First-principles data

Pb3Ti2SnO9 (Cm); revPBE; hole mass (harmonic mean over directions) 0.653 m_e
Ag<sub>2</sub>TaNbO<sub>6</sub> (R3); PBE+U; hole mass (harmonic mean over directions) 1.821 m_e
GeSe, two-dimensional structure; WC; hole mass (harmonic mean over directions) 0.112 m_e
3R-MoS<sub>2</sub> (R3m), (0001) in-plane biaxial strain of -1%; GGA-PBEsol; hole mass (harmonic mean over directions) 0.701 m_e; vs experiment: unstrained MoS2 (2H, P63/mmc): hole mass 0.8 m_e (in the basal plane, 20 K, ARPES)